crystal, symmetry, case, theory, remark, result, experiment
trigonal Ga3P2As, P3m1, +0.8% (0001) biaxial strain, GLLB-SC, -, me* 0.20 mₑ, -
alpha-quartz GeO2, P3221, +2% biaxial strain in the (0001) plane, GGA-PBEsol, -, minimum optical phonon frequency ω_min at the Γ point (imaginary modes negative) 107.3 cm^-1; mean clamped-ion dielectric constant 3.118; zero-frequency electronic refractive index (directional average) 1.766; Δn (ne − no) 0.021, "unstrained GeO2 (P42/mnm): electronic permittivity 4.4 (along c); unstrained GeO2 (hexagonal, P3121): size of the birefringence 0.04; unstrained GeO2 (quartz, P3121): refractive index 1.735"
trigonal MgCdZn2O4, P3m1, -, SevenNet-0+D3(BJ) (machine-learned potential), -, elastic constant C44 22.63 GPa, -
rhombohedral Na2TaNbO6, R-3, -, GGA-PBE, -, E_f -2.57 eV atom⁻¹, -
orthorhombic ordered Ge1.5Si1.5N4, Imm2, +3% (001) biaxial strain, PBE+D3, -, harmonic mean of the directional hole effective masses 0.727 mₑ, -
PdNi3Si2, P-3m1, -, optB86b-vdW, -, calculated E_gap 0.00 eV, -
orthorhombic CsScV2O7, Pmc21, -, PBE+U, -, volume 13.3 Å^3/atom, -
NiSe, P42/mmc, +1.5% uniaxial strain along [001], LDA+SOC, -, ⟨vF⟩ 1.898 10⁵ m/s, -
LaAgV2O6, P4/mmm, at 8 GPa, GGA-PBEsol, -, density of electronic states g(E) within roughly 0.2 eV on either side of the Fermi level 0.353 states/eV per atom; spin polarization around the Fermi energy 12.31 %; maximum local spin moment 0.576 μB, -
tetragonal ZrO2, P42/nmc, +1.2% strain applied along the [110] axis, GGA-PBEsol, doubtful, harmonic mean of the directional hole effective masses 1.438 mₑ, -
WMoO6, Pm, +2.4% uniaxial strain along [010], rVV10, -, energy difference ΔE with respect to the unstrained lattice 5.483 meV per atom; uniaxial normal stress (compression negative) 5.814 GPa, -
Sr2ZrTiO6, Fm-3m, -1% biaxial strain in the (111) plane, GGA-PBEsol, -, me* 0.56 mₑ, -
monoclinic Nb6C5, -, -1.2% strain applied along the [100] axis, GGA-PBE, -, density of electronic states g(E) within roughly 0.4 eV on either side of the Fermi level 0.354 states/eV per atom; energy difference ΔE with respect to the unstrained lattice 2.239 meV per atom; uniaxial normal stress (compression negative) -4.561 GPa, -
tetragonal Pb2In, I4/mmm, -, PET-MAD-S 1.6 (machine-learned potential), -, minimum optical phonon frequency ω_min at the Γ point (imaginary modes negative) 60.18 cm^-1, -
trigonal EuZn2PAs, P3m1, -, GGA-PBEsol, -, net magnetic moment μ 1.40 μB/atom, -
monoclinic PtCoB2, P21/m, -, SCAN, doubtful: it includes the strain energy of another functional's geometry, E_f -0.10 eV atom⁻¹, -